Computed values

[r2SCAN] Cs1 P2 Pt1 Rb1 [No. 63]: E_form = -0.66 eV atom⁻¹
[PBE] Na3 O4 P1 [No. 31]: cell volume per atom = 14.1 Å^3/atom
[r2SCAN] Ac2 In1 Pt2 [No. 127]: total magnetic moment per atom = 0.00 Bohr magnetons per atom
[r2SCAN] Cs2PtAs2 [Pnma]: cell volume per atom = 36.0 Å^3/atom
[HSE06] orthorhombic ZnGeN2: calculated direct band gap = 3.28 eV, crystal density = 6.06 g/cm^3, energy relative to the most stable decomposition products = -200 meV/atom [observed: band gap = 3.3 eV (approximate value)]
[r2SCAN] Co1 H6 Rb1 V1 [No. 12]: cell volume per atom = 9.6 Å^3/atom
[PBE] Cl1 O1 Rb3 [No. 62]: E_form = -1.34 eV atom⁻¹
[r2SCAN] As2 Ge4 Sc1 V6 [No. 191]: total magnetic moment per atom = 0.00 Bohr magnetons per atom
[r2SCAN+rVV10] Li3 O12 Sc3 Te2 [No. 146]: crystal density = 4.62 g/cm^3, energy relative to the most stable decomposition products = 35 meV/atom, E_coh = 5.34 eV atom⁻¹
[r2SCAN] Gd1 Pt2 [No. 194]: E_form = -1.08 eV atom⁻¹ [observed: Gd1 Pt2 (Fd-3m): formation enthalpy = -299.9 kJ/mol (powder, direct synthesis calorimetry)]
[r2SCAN+U] Mn1 O4 V1 [No. 109]: maximum atomic magnetic moment μ_max = 2.73 μB, μ0M = 0.81 T, ferromagnetic stabilization energy relative to the lowest competing magnetic order = 20.7 meV per magnetic atom
[r2SCAN+U] CuVCl3 [R-3c]: total magnetic moment per atom = 0.00 Bohr magnetons per atom